First-principles data

Crystal  Space group  Case  experimental value  Theory  Volume per atom [Å³/atom]
Y2O  I41/amd, No. 141  -  -  OFR2  19.7
cubic CsMnCl3  -  -  CsMnCl3 (R3m): volume 28.11 Å³/atom (diffraction)  PET-OMat-S (machine-learned potential)  27.4
Cd2BO3F  R-3c, No. 167  -  -  r²SCAN  20.6
BaLaNO  R3m, No. 160  -1.6% biaxial strain parallel to (0001)  -  PBEsol  19.0